With PBE+U, we obtain for AgGdI6Rb2 (space group Fm-3m, no. 225) a volume per atom of 45.2 Å^3/atom.

Calculations on Co9Ta2Ti (space group P4/mmm, no. 123) with PET-OMat-S (machine-learned potential) yield a volume per atom of 11.8 Å^3/atom.

With r²SCAN+D3(BJ)-ATM, we obtain for wurtzite GaN (-0.75% biaxial strain in the (0001) plane) a volume per atom of 11.2 Å^3/atom. Experimentally, unstrained GaN (P63mc) has a volume of 11.52 Å³/atom (diffraction).

Calculations on calcite-type BO3Sc (space group R-3c, no. 167) (at 6 GPa) with PBE yield a volume per atom of 9.9 Å^3/atom. In experiments on BO3Sc (R-3c) at ambient pressure, the volume is 9.93 Å³/atom (diffraction).

Calculations on AlCdInTe4 (space group I-4, no. 82) (at 2 GPa) with PET-OMat-S+D3(BJ) (machine-learned potential) yield a volume per atom of 31.2 Å^3/atom.

With LDA, we obtain for H6KTeTl (space group P42/mmc, no. 131) (at 3 GPa) a volume per atom of 13.1 Å^3/atom.

Calculations on AlAsB2P2 (space group Imm2, no. 44) (-3% uniaxial strain along [010]) with PBEsol yield a volume per atom of 14.6 Å^3/atom.

Calculations on full-Heusler Co2SiV with r2SCAN yield a volume per atom of 11.2 Å^3/atom.

Calculations on CuInSe2 (space group R3m) (-0.75% biaxial strain in the (10-10) plane) with MACE-MPA-0 (machine-learned potential) yield a volume per atom of 25.0 Å^3/atom. When unstrained CuInSe2 (I-42d) is measured, the volume is 24.24 Å³/atom (diffraction).

With optB88-vdW, we obtain for Mo2S3Se3Ta (space group P3m1, no. 156) a volume per atom of 20.2 Å^3/atom.

Calculations on rock-salt ScP (space group Fm-3m) with PBE yield a volume per atom of 18.8 Å^3/atom. Experiment gives ScP (Fm-3m) a volume of 18.74 Å³/atom (diffraction).

Calculations on AgAu (space group Pm, no. 6) with RPBE yield a volume per atom of 18.7 Å^3/atom.

Calculations on ordered MoS1.5Se0.5 (space group P-3m1, no. 164) (+1% biaxial strain in the (0001) plane) with PBE+D3(BJ) yield a volume per atom of 18.2 Å^3/atom.

With PET-OMAD-S (machine-learned potential), we obtain for AlN (space group F-43m, no. 216) (+0.8% biaxial strain in the (110) plane) a volume per atom of 10.6 Å^3/atom. When unstrained AlN (P63mc) is measured, the volume is 10.43 Å³/atom (diffraction).

Calculations on Ge2LaRh2 (space group I4/mmm, no. 139) with PBEsol yield a volume per atom of 18.2 Å^3/atom.

With PBE, we obtain for AlBi2O6Ru (space group I4/m, no. 87) a volume per atom of 11.8 Å^3/atom.

With GFN1-xTB (tight binding), we obtain for ordered InP0.25As0.5Sb0.25 (space group Amm2, no. 38) a volume per atom of 28.8 Å^3/atom.

With PBE, we obtain for ordered SnZr0.5Ti0.5O3 (space group Pmm2, no. 25) a volume per atom of 13.9 Å^3/atom.

Calculations on ordered CuIn0.5Al0.5O2 (space group C2/m, no. 12) (+1% uniaxial strain along [100]) with SevenNet-0+D3(BJ) (machine-learned potential) yield a volume per atom of 12.0 Å^3/atom.

Calculations on MgCr2S4 (space group Fd-3m) (at 5 GPa) with r²SCAN+rVV10 yield a volume per atom of 17.7 Å^3/atom.

With PBEsol, we obtain for ordered Ge0.2Sn0.8S0.4Te0.6 (space group I4mm, no. 107) a volume per atom of 27.5 Å^3/atom.

With LDA, we obtain for CrN (space group I4/mmm) (+2.4% biaxial strain in the (001) plane) a volume per atom of 8.4 Å^3/atom. When unstrained CrN (Fm-3m) is measured, the volume is 8.92 Å³/atom (diffraction).

With rev-vdW-DF2, we obtain for ReS8Ti3 (space group P-6m2, no. 187) (at 0.5 GPa) a volume per atom of 18.4 Å^3/atom.

Calculations on Ru3Si3VZr2 (space group Amm2, no. 38) (-3% uniaxial strain along [100]) with PBEsol yield a volume per atom of 14.7 Å^3/atom.